DFT results

TM predicts that Al2InPAs2 (space group P3m1) has a heat of formation of -0.33 eV per atom.
LDA gives MgRh2Al (space group P4/mmm) a heat of formation of -0.81 eV per atom.
RPA@PBEsol gives Co4NiTi (space group F-43m) (remark: doubtful: it includes the strain energy of another functional's geometry) a heat of formation of -0.07 eV per atom.
HSE06 predicts that IrSn2 (space group Fm-3m) has a heat of formation of -0.37 eV per atom.
MACE-MPA-0 (machine-learned potential) gives Zr2PtNiGe2 (space group R3m) a heat of formation of -0.85 eV per atom.
PBEsol gives LuCaTeSe (space group R3m) a heat of formation of -1.60 eV per atom.
PET-OMat-S (machine-learned potential) gives Hf3FeAl4 (space group P4/mmm) a heat of formation of -0.35 eV per atom.
OFR2 predicts that Ga3ZnSc3Ge2 (space group P-62m) (remark: doubtful: it includes the strain energy of another functional's geometry) has a heat of formation of -0.56 eV per atom.
PET-OMat-S (machine-learned potential) gives RhTi (space group P2/m) a heat of formation of -0.75 eV per atom. As measured, RhTi (phase not stated) has a formation enthalpy of -143 kJ/mol (calorimetry at 1400 K, high-temperature mixing calorimetry).
vdW-DF-C09 gives Zn4La (space group I4/mmm) a heat of formation of -0.24 eV per atom. In the lab, Zn4La (Cmcm) shows a formation enthalpy of -162 kJ/mol, or -0.3358 eV/atom (powder, 298 K, solution calorimetry in liquid tin).
r²SCAN predicts that Pb2TiZrO6 (space group P4mm) has a heat of formation of -2.61 eV per atom.
SG4 predicts that Sn2Pt3S2 (space group R-3m) has a heat of formation of -0.38 eV per atom.
MACE-MPA-0 (machine-learned potential) gives Ta2HfC3 (space group Immm) a heat of formation of -0.82 eV per atom.
mBEEF gives Y4PSb3 (space group Cmmm) a heat of formation of -1.39 eV per atom.
PBEsol predicts that InY3Mg2 (space group P-3m1) has a heat of formation of -0.29 eV per atom.
r2SCAN+D3(BJ) predicts that Ga2AlPAs2 (space group I-4m2) (remark: doubtful: it includes the strain energy of another functional's geometry) has a heat of formation of -0.51 eV per atom.